DFT results

NbMoWReS8 (Pmm2)
functional: r2SCAN+D3(BJ)
volume per atom: 18 Å³/atom

rock-salt rubidium chloride (Fm-3m)
functional: PET-OMAD-S (machine-learned potential)
volume per atom: 35 Å³/atom
experiment: volume 35.63 Å³/atom (diffraction)

Ba2CaHf2ZrO9 (Amm2)
functional: SevenNet-l3i5 (machine-learned potential)
volume per atom: 15 Å³/atom

rock-salt InAs (Fm-3m)
functional: PET-OMat-S (machine-learned potential)
volume per atom: 24 Å³/atom
experiment: InAs (F-43m): volume 27.79 Å³/atom (diffraction)

Sr2ZnWO6 (strontium zinc tungstate) (Fm-3m)
functional: DFT (LDA)
volume per atom: 12 Å³/atom
experiment: volume 12.59 Å³/atom (diffraction)

ordered Al0.75Ga0.25As (P-43m)
functional: PBE+D3(BJ)
volume per atom: 23 Å³/atom

Heusler MnCo2Sb
functional: MACE-MPA-0 (machine-learned potential)
volume per atom: 13 Å³/atom

FeCo3PdNi3 (P-4m2)
functional: EAM (force field)
volume per atom: 12 Å³/atom

LaCo2Ge2 (I4/mmm)
functional: DFT-r2SCAN
volume per atom: 17 Å³/atom

ordered Zr0.5Ti0.5SiO4 (P3)
functional: PET-MAD-S 1.6+D3(BJ) (machine-learned potential)
volume per atom: 19 Å³/atom

BCT-zinc oxide
functional: MACE-MPA-0 (machine-learned potential)
volume per atom: 13 Å³/atom
experiment: ZnO (P63mc): volume 11.90 Å³/atom (298 K, diffraction)

HfNb3O8 (Pmmm)
functional: DFT-PBEsol
volume per atom: 12 Å³/atom

CoB (cobalt monoboride) (Pnma)
functional: DFT (LDA)
volume per atom: 7 Å³/atom
experiment: volume 7.86 Å³/atom (diffraction)

ordered Hf0.5Ti0.5O2 (I-4m2)
functional: DFT (LDA)
remark: doubtful
volume per atom: 12 Å³/atom

WC-type niobium nitride
functional: DFT-PBE
volume per atom: 11 Å³/atom
experiment: volume 10.44 Å³/atom (diffraction)

cubic zinc telluride
functional: DFT-PBEsol
volume per atom: 28 Å³/atom
experiment: volume 28.22 Å³/atom (diffraction)

ordered SnTe0.5Se0.5 (P4/mmm)
functional: DFT-PBE
volume per atom: 30 Å³/atom

Cs2SnBr2I4 (Imm2)
functional: DFT-PBE
volume per atom: 46 Å³/atom

ordered Si0.5Ge0.5 (P-3m1)
functional: DFT-PBE
volume per atom: 22 Å³/atom

ordered Sn0.5Ge0.5 (R-3m)
functional: PET-OMAD-S (machine-learned potential)
volume per atom: 29 Å³/atom

NaTaO3 (sodium tantalate) (R-3c)
functional: DFT-r2SCAN
volume per atom: 12 Å³/atom
experiment: NaTaO3 (Pnma): volume 12.54 Å³/atom (diffraction)

ordered Mg0.5Hg0.5Se (R3m)
functional: DFT-r2SCAN
volume per atom: 28 Å³/atom

WMoSO3 (Amm2)
functional: PET-MAD-S 1.6 (machine-learned potential)
volume per atom: 13 Å³/atom

TaNbPN (P1)
functional: DFT-PBEsol
volume per atom: 13 Å³/atom